DFT results

| Crystal | Symmetry | Case | Method | Calculated band gap [eV] | experiment |
|---|---|---|---|---|---|
| magnesium zinc oxide (MgZnO2) | I-42d, no. 122 | - | HSE06@PBE | 3.79 | MgZnO2 (alloy, P63mc): band gap 4.5 eV (film) |
| PbHfO3 | Pm-3m | on the lattice of PbTiO3 | r2SCAN | 2.96 | unstrained PbHfO3 (perovskite, Pbam): band gap 3.4 eV (optical measurement) |